First-principles data

When KBeP3O9 (P212121) is calculated with HSE06, the theoretical least direct gap is 7.65 eV.

When Pb2SnGeTe4 (Cm) is calculated with HSE06, the volume is 32.5 Å³/atom.

When CaSnTe2 (P4/nmm) (temperature: 300, bands: hse06, carriers: holes, doping: 19) is calculated with perturbation theory (r²SCAN), the electronic permittivity, as AMSET was given it is 20.6.

When CaPbSnTe3 (I4mm) is calculated with HSE06, the theoretical band gap is 1.05 eV.

When Hf3TiPt4Sn4 (P-43m) is calculated with r2SCAN, the energy of formation is -1.04 eV/atom.

When Y2Au3Al5 (Ibam) is calculated with r2SCAN, the phonon-limited resistivity at 300 K along the best direction is 25.70 μΩ cm, the ratio of the highest to the lowest resistivity by direction is 1.16, the phonon-limited resistivity at 77 K by Ziman's formula in r2SCAN is 4.52 μΩ cm, the rise of the phonon-limited resistivity with temperature at 300 K in r2SCAN is 0.366 % per K, the Drude lifetime of the electrons at 300 K in r2SCAN is 12.1 fs and the plasma energy in r2SCAN is 3.86 eV.

We ran r2SCAN on Co7ZnB4(010) surface (Amm2) and found that its surface energy is 2.63 J/m2.

When CeC (Fm-3m) is calculated with r2SCAN, the shear modulus is 42 GPa and the Young's modulus is 113 GPa.

We ran r²SCAN+rVV10 on Li2Mg12ScAlO16 (R-3m) and found that its bulk modulus is 161 GPa.

We ran MPB, on r²SCAN with the gap of HSE06 on γ-BIBO and found that its shortest wavelength at which a waveguide's dispersion is anomalous is 594 nm.

We ran Boltzmann equation in r²SCAN on BiTaNb2S6 (P6322) (temperature: 300) and found that its mean lattice thermal conductivity at 300 K by the Boltzmann equation in r2SCAN is 5.62 W/(m K), its lattice thermal conductivity in r2SCAN at 300 K in the worst direction is 3.16 W/(m K), its ratio of the lattice thermal conductivity in r2SCAN at 300 K in the best direction to that in the worst is 2.2, its mean width of the phonons, as a share of their frequency, in r2SCAN at 300 K is 0.6 % and its share of the lattice thermal conductivity that is tunnelling between modes at 300 K by the Boltzmann equation in r2SCAN is 2.44 %.

When CoRuSi2 (P21) (gap: own, wavelength: 193, period: 100, width: 30, height: 150) is calculated with Meep, on r²SCAN, the wire-grid extinction ratio at 193 nm is 28.8 dB and the wire-grid transmittance at 193 nm is 30 %.

When KNaLaAg(BO3)2 (P21/c) is calculated with HSE06, the energy of formation is -2.33 eV/atom.

When Fe3Co2 (I4/mmm) is calculated with r2SCAN, the density is 8.24 g/cm³, the energy above competing phases is 3 meV/atom, the cohesive energy is 4.88 eV/atom and the states at Fermi level is 0.34 per eV per atom.

We ran r2SCAN on NbGaSi(010) surface (Fdd2) and found that its surface energy is 1.93 J/m2.

We ran strained cells' levels (r²SCAN, without spin-orbit coupling) on sulvanite-type copper tantalum telluride (temperature: 900, bands: hse06, carriers: electrons, doping: 19) and found that its electrons' deformation potential is 2.0 eV.

When ε-Ag3Sn is calculated with the bands' velocities (r²SCAN, with PBEsol's spin-orbit correction), the plasma energy in r2SCAN is 6.52 eV.

When Sc2TlC (R-3m) is calculated with r2SCAN, the density is 6.83 g/cm³, the energy above competing phases is -1 meV/atom, the cohesive energy is 5.07 eV/atom and the states at Fermi level is 0.26 per eV per atom.

When BaSnO2S (P4/mmm) is calculated with r²SCAN+rVV10, the density is 6.03 g/cm³, the energy above competing phases is 277 meV/atom, the cohesive energy is 4.79 eV/atom and the states at Fermi level is 0.06 per eV per atom.

When a (110) slab of MgTa2O6 (magnesium ditantalate) (P42/mnm) is calculated with r²SCAN+rVV10, the surface energy is 1.27 J/m2.

We ran r2SCAN on Ti4MoAl (P3m1) and found that its largest atomic moment is 1.24 μB, its magnetisation is 0.40 T, its size of the spin polarisation at Fermi level is 6 % and its lead of parallel spins over the best other order is 13 meV per magnetic atom.

We ran r2SCAN on TaGe2 (tantalum digermanide) (P6222) and found that its shear modulus is 116 GPa and its Young's modulus is 282 GPa.

When Y2W3O12 (P21/c) (temperature: 300) is calculated with r2SCAN, the lattice thermal conductivity along c at 300 K by the Boltzmann equation in r2SCAN is 0.80 W/(m K).

When ZnSc2S4 (Fd-3m) is calculated with HSE06, the theoretical band gap is 1.57 eV. As measured, it has a band gap of 2.1 eV (spinel).

We ran r2SCAN on Zr8Ta3SbO26 (Pnc2) and found that its shear modulus is 98 GPa and its Young's modulus is 256 GPa.

When As2S3 (diarsenic trisulfide) (P31) is calculated with r²SCAN+rVV10, the bulk modulus is 15 GPa. As measured, As2S3 (monoclinic alpha (orpiment), P21/c) has a bulk modulus of 13.3 GPa (300 K, high-pressure powder XRD).

When Dy2Ge6Se9 (P-31m) is calculated with r²SCAN+rVV10, the volume is 24.1 Å³/atom.

When SrPbSe2 (R-3m) is calculated with HSE06, the assured complexity factor of the electrons in HSE06 is 1.1, the assured density-of-states mass of the electrons in HSE06 is 0.27 mₑ, the least vertical distance from the electrons' band to the next, near its edge, in HSE06, up to 5 eV is 1.43 eV and the mean mass of the heavier carrier in HSE06 is 0.36 mₑ.

We ran r2SCAN on the (10-12) surface of PdBi (P63/mmc) and found that its surface energy is 0.76 J/m2.

When the (0001) surface of PtAg4H (R-3m) is calculated with r²SCAN+D4, the work function is 4.80 eV.

When CuTiO3 (copper(II) titanate) (P-1) is calculated with HSEsol, of the electrons alone, at long wavelengths, the refractive index is 2.292 and the birefringence is 0.281.

When rutile vanadium(IV) oxide (P42/mnm) is calculated with r2SCAN, the shear modulus is 121 GPa and the Young's modulus is 312 GPa.